intermetallic YAu [Cmcm] was studied in PBEsol, where its mean atomic volume equals 23.1 Å³ per atom. As measured, YAu (Pm-3m) has a volume of 22.54 Å³/atom (diffraction).